{"formula": "K2NH2", "sg": "C2, no. 5", "xc": "r2SCAN+rVV10", "heat of formation [eV per atom]": -0.32}
{"formula": "Al4Tc5Ge6", "sg": "I4, no. 79", "xc": "DFT-r2SCAN", "modulus of rigidity (G) [GPa]": 131, "Young's modulus [GPa]": 318}
{"formula": "Cs2InBTe5", "sg": "Pc", "xc": "r2SCAN+rVV10", "V/N [Å³ per atom]": 40.4}
{"formula": "HgBaO2", "sg": "R-3m, no. 166", "xc": "DFT-r2SCAN", "V/N [Å³ per atom]": 23.8, "measured": "HgBaO2 (P6322): volume 20.59 Å³/atom (diffraction)"}
{"formula": "cubic barium zirconate", "xc": "DD-r2SCANH with spin-orbit coupling", "theoretical bandgap energy [eV]": 5.57, "measured": "band gap 4.97 eV (powder, 295 K, diffuse reflectance)"}
{"formula": "Zn16Mg2P6Se9", "sg": "F222, no. 22", "xc": "r2SCAN+rVV10", "energy relative to competing phases [meV atom⁻¹]": 44}
{"formula": "Ga2PtCa6(11-20) surface", "sg": "P-62m, no. 189", "xc": "DFT-r2SCAN", "specific surface energy [J/m²]": 0.57}
{"formula": "Sn2RbCsI6", "sg": "Pmc2_1, no. 26", "xc": "DFT-r2SCAN", "ρ [g/cm3]": 4.32, "energy relative to competing phases [meV atom⁻¹]": 7, "cohesive energy per atom [eV per atom]": 2.59}
{"formula": "Ga6Co4K", "sg": "Cmmm, no. 65", "xc": "DFT-r2SCAN", "incompressibility [GPa]": 52}
{"formula": "Zr3TiN4", "sg": "R-3m", "case": "neutral N vacancy", "xc": "DFT-r2SCAN", "change in net magnetic moment per vacancy [Bohr magnetons]": 0.00}
{"formula": "Ir3Ni2La", "sg": "Amm2, no. 38", "xc": "DFT-r2SCAN", "spin polarization of the current (negative for minority spin) [%]": 0.00, "minimum plasma frequency over all directions [eV]": 3.53, "largest plasma energy ħω_p along any direction [eV]": 3.91, "ρ0λ [10⁻¹⁶ Ω m²]": 11.7, "resistivity × electron MFP, best axis [10⁻¹⁶ Ω m²]": 11.2, "highest ρλ among the transport axes [10⁻¹⁶ Ω m²]": 12.7}
{"formula": "ScBeZnMgNaSe5", "sg": "P1, no. 1", "xc": "DFT-r2SCAN", "incompressibility [GPa]": 56}